DFT results

At the RPBE level, SrZn$_2$Sb$_2$ (P$\bar{3}$m1, trigonal) (-1.5% uniaxial strain parallel to [11$\bar{2}$0]) shows an atomic volume of 29.1 Å³/atom. In the lab, unstrained SrZn2Sb2 (P-3m1) shows a volume of 27.06 Å³/atom (diffraction).
According to WC, LiBSe$_2$ (P3m1, trigonal) (constrained to the LiBS$_2$ lattice) has an electronic density of states near the Fermi level (within about 0.2 eV) of 0.173 states/eV per atom and a Fermi velocity averaged over the Fermi surface of 3.133 10⁵ m/s.
According to rSCAN, TiGeSi2O8 (Immm) (-2% biaxial strain in the (100) plane) (remark: doubtful: the result may have an error that comes from the set-up or the analysis) has an electron effective mass m* of 1.16 m₀.
According to r2SCAN, La$_2$SiGeO$_7$ (Cm, monoclinic) has a mass density of 4.856 g/cm^3, a ⟨d$_{NN}$⟩ of 1.811 Å, an a-axis lattice constant of 7.351 Å, a b-axis lattice constant of 9.550 Å, a lattice constant c of 4.869 Å and a cell angle beta (conventional cell) of 101.0 deg.